Simulation summary

Formula & Symmetry & System & Theory & Remark & Result & experiment \\
\hline
tetragonal BiIn$_{3}$Te$_{2}$ & I4/mmm & - & r2SCAN+rVV10 & - & Wulff shape elongation 1.1; flatness of the equilibrium crystal shape 1; average surface energy of the equilibrium crystal shape 0.44 J m-2; formation energy of a 5 nm nanoparticle -0.165 eV per atom & - \\
(001) triclinic Pb$_{2}$B$_{2}$O$_{5}$ surface & P1 & - & r2SCAN & - & γ$_{surf}$ 0.61 J m-2 & - \\
Rh2ZnB & Cmcm & - & r2SCAN & - & bulk modulus K 224 GPa & - \\
(114) chalcopyrite BeGeAs$_{2}$ surface & - & - & r2SCAN & may be polar & γ$_{surf}$ 1.03 J m-2 & - \\
(01-15) rhombohedral TiV$_{2}$C$_{2}$ surface & R-3m & - & r2SCAN & - & γ$_{surf}$ 2.26 J m-2 & - \\
hexagonal Ni$_{2}$SbTe$_{2}$ & P6$_{3}$/mmc & - & rVV10 & - & volume 22.1 Å³ per atom & volume 20.75 Å³/atom (diffraction) \\
monoclinic La$_{2}$GaN$_{3}$ & C2/c & - & HSE06 & - & net magnetic moment μ 0.00 μB per atom & - \\
monoclinic Cu$_{2}$MgSiSe$_{3}$S & Cm & - & r2SCAN+rVV10 & - & heat of formation -0.68 eV per atom & - \\
orthorhombic GdCuZn$_{2}$ & Cmcm & - & r2SCAN & - & heat of formation -0.32 eV per atom & - \\
AuIn31Sn16S16 & P1 & - & r2SCAN+rVV10 & - & shear modulus 17 GPa; Young's modulus of elasticity 45 GPa & - \\
(10-12) hexagonal Laves phase YRu$_{2}$ surface & - & - & r2SCAN+rVV10 & - & γ$_{surf}$ 2.24 J m-2 & - \\
tetragonal MoCd$_{8}$Zn$_{7}$Si$_{16}$P$_{32}$ & I-4 & - & r2SCAN & - & heat of formation -0.30 eV per atom & - \\
orthorhombic ZnSn$_{2}$O$_{5}$ & Cmcm & - & r2SCAN & - & shear modulus 58 GPa; Young's modulus of elasticity 155 GPa & - \\
orthorhombic Sc$_{5}$As$_{3}$ & Pnma & - & r2SCAN+rVV10 & metallic, and in good metals electrons carry most of the heat & Debye sound velocity 3.66 km/s; highest acoustic velocity v$_{max}$ over all propagation directions 6.19 km/s; minimum sound velocity over all directions 2.82 km/s; longitudinal acoustic impedance of the polycrystalline aggregate 27.8 MRayl; κ$_{min}$ (Cahill, 300 K) 0.85 W m-1 K-1 & - \\
monoclinic Bi$_{7}$VSb$_{24}$S$_{48}$ & Cm & - & r2SCAN+rVV10 & the magnetic order is undecided & net magnetic moment μ 0.03 μB per atom & - \\
rhombohedral MgAl$_{2}$S$_{4}$ (magnesium thioaluminate) & R-3m & - & rev-vdW-DF2 & - & heat of formation -1.26 eV per atom & - \\
Bi2(SO3)3 & P21/c & - & HSE06 & - & volume 15.5 Å³ per atom & - \\
(110) tetragonal NpFe$_{4}$Al$_{8}$ surface & I4/mmm & - & r2SCAN & on (110), nearest to Al & r²SCAN barrier height ΔE‡ for dissociating adsorbed H$_{2}$O 0.59 eV; E$_{a}$(H$_{2}$O(g) dissociative adsorption, r2SCAN) 0.13 eV; r2SCAN final-state (FS) energy of H$_{2}$O split into neighbouring adsorbates -1.32 eV; r2SCAN transition-state energy for H$_{2}$O dissociation 0.135 eV & - \\
half-Heusler NbCoSb & F-43m & (110) surface & the study of adsorption in BEEF-vdW (on RPBE's structures) & - & BEEF-vdW ensemble spread of the H* binding energy 0.06 eV; BEEF-vdW ensemble standard deviation of the OH adsorption energy 0.21 eV; standard deviation of E$_{ads}$(H) − E$_{ads}$(OH) over the BEEF-vdW ensemble 0.18 eV & - \\
orthorhombic Si$_{2}$Se & Pmmn & orbitals: Se Si & r2SCAN+D4 & - & calculated offset of the lowest direct gap above the band gap E$_{g}$ in a free-standing single layer 0.00 eV; ionisation energy of a free-standing layer 4.84 eV; vacuum level offset ΔE$_{vac}$ between the two sides of an isolated layer 0.00 eV; calculated band gap increase from bulk to freestanding monolayer 0.12 eV; areal magnetization of an isolated monolayer 0 μB per nm² & - \\
rhombohedral Sc$_{6}$O & R-3 & - & r2SCAN+rVV10 & - & bulk modulus K 73 GPa & - \\
orthorhombic BaTm$_{2}$Se$_{4}$ & Pnma & - & HSE06 & 4f levels left out & calculated bandgap energy 2.15 eV & - \\
tetragonal Co$_{14}$Ni & P4$_{2}$/mnm & interstitial P atom & r2SCAN & - & binding energy of a single interstitial P atom -0.61 eV; volume occupied by a single inserted P atom 15.5 Å^3; net spin moment change of the simulation cell after inserting one phosphorus atom -0.65 μB & - \\
(001) tetragonal ThFe$_{2}$Si$_{2}$ surface & I4/mmm & - & r2SCAN & - & E$_{ads}$(F) from r2SCAN -2.578 eV & - \\